Simulation summary

Q: What does DFT (PBEsol) give for FeCoAs₂ [Pmn2₁, #31] (-1.2% equibiaxial strain in (001))?
A: The energy relative to the unstrained cell is 4.220 meV/atom and the mean in-plane stress, positive in tension is -4.356 GPa.

Task: estimate the WC result for a two-dimensional structure of Bi₂Te₂Se (isotropic in-plane strain of +1%).
Answer: mean electron effective mass 0.08 electron masses

Q: What does GFN1-xTB (tight binding) give for body-centered cubic W (-1% equibiaxial strain in (110))?
A: The energy relative to the unstrained cell is 6.110 meV/atom and the mean in-plane stress, positive in tension is -5.923 GPa.

Q: What does r2SCAN+D3(BJ) give for ordered In₀.₅Ga₀.₅S [R3m, #160]?
A: The calculated band gap is 1.5 eV.

Q: What does DFT (PBEsol) give for Fe₃Pt₂Ni₃ [Pmmm, #47] (-0.5% equibiaxial strain in (010))?
A: The volume is 12 Å³ per atom.

Q: What does MACE-MPA-0 (machine-learned potential) give for Ba₂SrTi₃O₉ [Amm2, #38] (ε_[100] = -1.5%, uniaxial)?
A: The volume is 13 Å³ per atom.

Q: What does DFT (PBE) give for Ag₃Cu₃Sn₂ [Pm, #6] (ε_[001] = -1%, uniaxial) (remark: doubtful)?
A: The energy relative to the unstrained cell is 0.529 meV/atom.

When NaS (R-3m) is measured, the volume is 26.23 Å³/atom (diffraction).
Task: estimate the PET-OMAD-S+D3(BJ) (machine-learned potential) result for α-NaS [P-62m, #189].
Answer: volume 21 Å³ per atom

Q: What does r2SCAN meta-GGA give for CuHfTiSb₃ [Pmm2, #25] (remark: doubtful: it includes the strain energy of another functional's geometry)?
A: The formation energy is -0.4 eV per atom.

Q: What does rev-vdW-DF2 give for CrPtS₄ [P2/m, #10]?
A: The formation energy is -0.5 eV per atom.

Q: What does PBE+D3(BJ) give for PbHg₂SnO₅ [P3m1, #156]?
A: The formation energy is -0.7 eV per atom.

Task: estimate the DFT (PBEsol) result for ordered Zr₀.₅Ti₀.₅O₂ [Cmmm, #65] (-0.5% equibiaxial strain in (001)).
Answer: longest distance from Ti to its first shell of neighbours 1.993 Å and strain normal to the (001) plane 0.346 %

As measured, SiC (P63mc) has a volume of 10.34 Å³/atom (diffraction).
Q: What does r2SCAN meta-GGA give for 2H-SiC [P63mc] (started as wurtzite)?
A: The volume is 10 Å³ per atom.

Task: estimate the r2SCAN meta-GGA result for SnSi₅Ge₆ [Pm, #6] (sheared by +5.4% between the [010] and [100] axes).
Answer: energy relative to the unstrained cell 12.19 meV/atom and shear stress 3.212 GPa

Q: What does DFT (PBEsol) give for AuLiI₂ [R3m, #160]?
A: The formation energy is -0.7 eV per atom.

Q: What does MACE-MPA-0 (machine-learned potential) give for Ti₃PtPd₂Ge₃ [Amm2, #38]?
A: The shear modulus (Hill average) is 60.68 GPa and the Young's modulus (Hill average) is 161.1 GPa.

Task: estimate the PBEsol+D3(BJ) result for MgZn₆O₇ [R3m, #160].
Answer: calculated band gap 1.0 eV

Task: estimate the HSE06@PBE result for CsH₂PO₄ [P2₁/m, #11] (sheared by +3.38% between the [001] and [010] axes).
Answer: calculated smallest direct gap 7.291 eV

Task: estimate the PBE+rVV10L result for AlWRu [I4mm, #107] (under an applied pressure of 16 GPa).
Answer: volume 14 Å³ per atom

Task: estimate the DFT (PBEsol) result for Ga₂NAs [P3m1, #156] (+1% equibiaxial strain in (10-10)).
Answer: volume 17 Å³ per atom

Q: What does HSE06 hybrid DFT give for a two-dimensional structure of CdSnBr₆?
A: The calculated smallest direct gap is 3.091 eV.

Task: estimate the HSE06@PBE result for Cs₂HfS₃ [P2₁/m, #11] (ε_[001] = -0.75%, uniaxial).
Answer: calculated smallest direct gap 2.545 eV

Q: What does SevenNet-0 (machine-learned potential) give for SrSc₂SnO₆ [R32, #155]?
A: The lowest optical phonon at the zone centre (negative if imaginary) is -184.1 cm⁻¹.

Q: What does SevenNet-l3i5 (machine-learned potential) give for MoFeB₂ [Pmc2₁, #26] (+2% equibiaxial strain in (100))?
A: The volume is 10 Å³ per atom.

Q: What does rev-vdW-DF2 give for B2NSb [P-3m1]?
A: The formation energy is 1.5 eV per atom.

Q: What does r2SCAN meta-GGA give for Mg₂Cr₃CoO₈ [C2/m, #12]?
A: The net magnetic moment is 0.2 μB per atom.

Q: What does DFT (PBE) give for SnGeSi₄ [P3m1, #156]?
A: The shear modulus (Hill average) is 48.98 GPa, the Young's modulus (Hill average) is 119.1 GPa, the elastic constant C11 is 140.3 GPa, the elastic constant C12 is 36.68 GPa and the elastic constant C13 is 30.44 GPa.

Task: estimate the DFT (PBE) result for hexagonal WN [P-6m2, #187] (ε_[1-100] = +1.2%, uniaxial).
Answer: calculated band gap 0.0 eV

Q: What does rev-vdW-DF2 give for Ba₂CaReS₆ [I4/m, #87] (ε_[001] = -3%, uniaxial)?
A: The density of states within about 0.2 eV of the Fermi level is 0.486 states/eV per atom.

Task: estimate the DFT (PBE) result for LiLaPbP₂ [Pmmm, #47] (-0.75% equibiaxial strain in (001)).
Answer: longest distance from Pb to its first shell of neighbours 2.967 Å and strain normal to the (001) plane 0.401 %

Q: What does AM05 give for PtSn₄ [Ccce, #68]?
A: The density of states within about 0.2 eV of the Fermi level is 0.308 states/eV per atom.

Q: What does rev-vdW-DF2 give for SnPbSeTe [P4/mmm, #123] (ε_[001] = -3%, uniaxial)?
A: The energy relative to the unstrained cell is 11.43 meV/atom and the uniaxial stress, positive in tension is -4.021 GPa.